Calculated properties

monoclinic GeSiSe3 [C2/m, No. 12] by rev-vdW-DF2 -> formation energy -0.29 eV per atom
hexagonal WIrB4(10-11) [P-6m2, No. 187] by r2SCAN meta-GGA -> surface energy 2.47 J/m²
cubic Pd3Tl [Pm-3m, No. 221] by r2SCAN meta-GGA -> bulk modulus 148 GPa
tetragonal Zr2Pd [I4/mcm, No. 140] by r2SCAN meta-GGA -> volume 20.2 Å³ per atom; vs measured: Zr2Pd (I4/mmm): volume 19.87 Å³/atom (diffraction)
Zr2TiN [P63/mmc], (0001) surface by the study of adsorption in HSE06+D4 (starting from r2SCAN's structures) -> adsorption energy of CO by HSE06+D4 -4.014 eV
trigonal K2Ge2Si2O7 [P-3m1, No. 164] by HSE06 hybrid DFT -> calculated least direct gap 4.87 eV, calculated band gap with spin-orbit coupling 4.50 eV
monoclinic Pb2O3 [P2_1/c, No. 14] by r2SCAN+rVV10 -> shear modulus 39 GPa, Young's modulus 101 GPa
Sn15VTe16 [Im-3m], (211) surface by r2SCAN+rVV10 -> surface energy 0.40 J/m²
tetragonal Ti5GeSb2 [I4/mcm, No. 140] by r2SCAN meta-GGA -> bulk modulus 130 GPa
orthorhombic La2Pd3Cd(103) [Pnma, No. 62] by r2SCAN meta-GGA -> work function 2.98 eV
CdGaSbSe [R3m], (11-20) surface, against: Si by HSE06, as a correction to r2SCAN+rVV10 -> ionisation energy by HSE06 5.15 eV, electron affinity by HSE06 4.18 eV
triclinic RaV4O10 [P-1, No. 2] by r2SCAN+U -> shear modulus 41 GPa, Young's modulus 107 GPa
tetragonal AgCu16Mg8Ge7Te32 [I-42m, No. 121] by r2SCAN+rVV10 -> magnetic moment 0.00 μB per atom
Sr3AuZr4(AsO4)8 [P1] by DFT (PBEsol) -> density 4.46 g/cm³, energy above competing phases 84 meV/atom
monoclinic AgCdInS3 [Cc, No. 9], carriers: holes by HSE06 with spin-orbit coupling where it matters, at 300 K -> density-of-states mass of the holes in HSE06 1.53 mₑ
tetragonal ZrNi4As2 [P4_2/mnm, No. 136] by r2SCAN meta-GGA -> formation energy -0.57 eV per atom
tetragonal Sc2S [P4/nmm, No. 129] by DFT (PBEsol) -> density 3.38 g/cm³, energy above competing phases 34 meV/atom, states at Fermi level 0.84 per eV per atom
sinoite (Si2ON2) by r2SCANh -> calculated least direct gap 6.44 eV, density 2.82 g/cm³, energy above competing phases -26 meV/atom; vs measured: density 2.84 g/cm³ (sinoite, calculated density)
h-Fe3O4 [Cmcm, No. 63] by r2SCAN+U -> shear modulus 80 GPa, Young's modulus 211 GPa; vs measured: Fe3O4 (Fd-3m): shear modulus 55.5 GPa (ultrasonic interferometry in a multi-anvil press); Fe3O4 (magnetite, Fd-3m): Young's modulus 230.8 GPa (isotropic mean value for mineral)
trigonal SrMg2Sb2 [P-3m1, No. 164] by r2SCAN+rVV10 -> density 4.20 g/cm³, energy above competing phases -121 meV/atom, cohesive energy 3.17 eV/atom; vs measured: density 4.2 g/cm³ (Al2CaSi2 type, X-ray density)
monoclinic Cu2HgGeSe2S2 [C2, No. 5], N interstitial defect by r2SCAN, against HSE06's band edges -> defect's donor level, below the conduction-band bottom 0.37 eV, defect's deepest level, from the nearer band edge 0.37 eV
monoclinic CsAlTe3 [P2_1/c, No. 14] by r2SCAN meta-GGA -> formation energy -0.81 eV per atom
monoclinic Pd4B [C2/c, No. 15] by r2SCAN meta-GGA -> density 10.64 g/cm³, energy above competing phases -4 meV/atom, cohesive energy 4.75 eV/atom, states at Fermi level 0.28 per eV per atom
VAsO4 [Pbcn] by G0W0 with spin-orbit coupling -> calculated band gap 4.45 eV
La3Rh4Si4 [Immm], neutral La vacancy, La-rich by r2SCAN meta-GGA -> formation energy 4.22 eV
hexagonal Pt2Si2Sb [P6_3/mmc, No. 194], neutral Pt vacancy, Pt-rich conditions by r2SCAN meta-GGA -> formation energy 1.92 eV
orthorhombic Co3Al2B2(010) [Cmmm, No. 65], slab: large by learned potential, on a structure that it relaxed and DFT didn't -> adsorption energy of O by a learned potential, on a structure that it relaxed and DFT didn't -1.738 eV
CoNi6Al [Fm-3m] by r2SCAN meta-GGA -> formation energy -0.20 eV per atom
orthorhombic BaNiSi2 [Cmcm, No. 63] by r2SCAN meta-GGA -> density 5.13 g/cm³, energy above competing phases 200 meV/atom, cohesive energy 4.38 eV/atom, states at Fermi level 0.62 per eV per atom
Cu2MgSiSe4 [Pmn21] by r2SCAN+rVV10 -> flatness of the equilibrium shape 1.44, share of the equilibrium shape on its main form of face 36 %, mean surface energy of the equilibrium shape 0.463 J/m²
Rh7In3 [P21/m], (001) surface by r2SCAN meta-GGA -> surface energy 1.68 J/m²
orthorhombic BaSr11Cu12Sc12Se36 [Imm2, No. 44] by r2SCAN meta-GGA -> magnetic moment 0.00 μB per atom